First-principles data

1. monoclinic Rb₄OsO₄ [C2/m]: PBEsol ΔHf -1.29 eV per atom
2. tetragonal Hg₃WN₄ [I4̄2m], uniaxially strained by -2% along [001]: r2SCAN (remark: doubtful: a label or description may not fit the structure that was computed) longest N bond length in the first coordination shell 1.881 Å
3. cubic TiPdCuIn [F4̄3m]: LDA (VWN) density of states within about 0.2 eV of the Fermi energy 0.521 states/eV per atom, mean magnitude of the group velocity on the Fermi surface 3.291 10⁵ m/s
4. Pb5SSe4 [Immm]: SevenNet-0 (machine-learned potential) bulk modulus B0 43 GPa
5. HfTi4C5 [R-3m], -3% uniaxial strain along [11-20]: r2SCAN lattice parameter c 38.28 Å, theoretical density 6.830 g/cm³, mean nearest-neighbor separation 2.167 Å, shortest Ti nearest-neighbour distance 2.158 Å, longest Ti bond length in the first coordination shell 2.199 Å, average lateral strain 0.633 %
6. tetragonal Ba₂SrInO [P4/mmm]: MACE-MPA-0 (machine-learned potential) ΔHf -1.28 eV per atom
7. rhombohedral InAlO₃ [R3c], biaxial ε∥ = -1%, (0001) plane: optB88-vdW reciprocal of the direction-averaged inverse hole effective mass 2.309 m₀
8. CrB-type niobium monoboride [Cmcm], biaxial ε∥ = +2.25%, (001) plane: OFR2 density of states within about 0.2 eV of the Fermi energy 0.261 states/eV per atom, mean magnitude of the group velocity on the Fermi surface 5.577 10⁵ m/s, total energy per atom referenced to zero strain 19.10 meV/atom, mean biaxial stress (tension positive) 11.74 GPa
9. URe2 [P63/mmc], +3% uniaxial strain along [0001], other dimensions held: rMS-RPBEl density of states within about 0.4 eV of the Fermi energy 1.770 states/eV per atom
10. monoclinic MnAuSe₄ [P2/m], magnetic configuration: parallel: PBEsol magnetic moment per atom 0.33 Bohr magnetons per atom
11. tetragonal Zr₂MnFeIr₂Al₂ [P4̄m2]: r²SCAN+rVV10 (remark: doubtful) C44 95.68 GPa, atomic orbital magnetic moment (most magnetic element) 0.024 μB, Poisson's ratio (Hill) 0.340, longitudinal sound speed in the polycrystalline material 5.112 km s⁻¹, transverse wave speed cT in a polycrystalline solid 2.515 km s⁻¹, θD^el 337.1 K
12. tetragonal TaSiC₂ [P4̄m2]: HSE06 density of states within about 0.2 eV of the Fermi energy 0.389 states/eV per atom, mean magnitude of the group velocity on the Fermi surface 4.955 10⁵ m/s
13. La2FeZnO6 [R-3]: PBEsol density of states within about 0.2 eV of the Fermi energy 0.573 states/eV per atom, near-EF spin polarization -99.95 %, largest local magnetic moment (spin contribution) 1.702 μB
14. tetragonal Y₂SiCrO₈ [I4̄], in the Y₂SiMoO₈ lattice: PBEsol electron band mass 3.02 m₀
15. orthorhombic CoPd₃ [Pmmn], ↑↑↓↓ spin order: r²SCAN-L density of states within about 0.4 eV of the Fermi energy 1.382 states/eV per atom, largest local magnetic moment (spin contribution) 2.133 μB, total energy relative to the calculation initialised with parallel magnetic moments 145.3 meV per Co atom; vs experiment: CoPd3 (alloy, Fm-3m): ordered moment 2 μB (for Co, neutron diffuse scattering)
16. Zr2Co2Li [Immm], -3% uniaxial strain along [010]: PET-OMat-S (machine-learned potential) volume per atom 15.6 Å^3/atom
17. monoclinic Ti₃Si₅Ge [C2]: r²SCAN+SOC density of states within about 0.2 eV of the Fermi energy 0.390 states/eV per atom
18. BaPbSe3 [I4/mcm]: r2SCAN ΔHf -1.12 eV per atom
19. Sr3Mn2FeO9 [P3m1]: PBEsol density of states within about 0.4 eV of the Fermi energy 0.297 states/eV per atom, near-EF spin polarization 33.62 %, largest local magnetic moment (spin contribution) 2.856 μB
20. RbF [R3m]: HSE06 volume per atom 23.0 Å^3/atom; vs experiment: RbF (Fm-3m): volume 22.43 Å³/atom (diffraction)
21. tetragonal TaMn₄Al₃ [P4/mmm]: PET-OMat-S (machine-learned potential) (remark: doubtful: the cell is unstable against strain in DFT) C44 98.55 GPa, Poisson's ratio (Hill) 0.296, longitudinal sound speed in the polycrystalline material 5.720 km s⁻¹, transverse wave speed cT in a polycrystalline solid 3.077 km s⁻¹, θD^el 432.6 K
22. monoclinic TaCoS₂ [P2₁/c], P = 6 GPa: rev-vdW-DF2 volume per atom 15.7 Å^3/atom
23. SrRuO3 [I4/mcm]: HSE12s volume per atom 11.8 Å^3/atom; vs experiment: SrRuO3 (Pnma): volume 12.08 Å³/atom (diffraction)
24. orthorhombic MgIr₂N₆ [Cmmm], in the MgIr₂O₆ lattice: PBEsol density of states within about 0.4 eV of the Fermi energy 0.597 states/eV per atom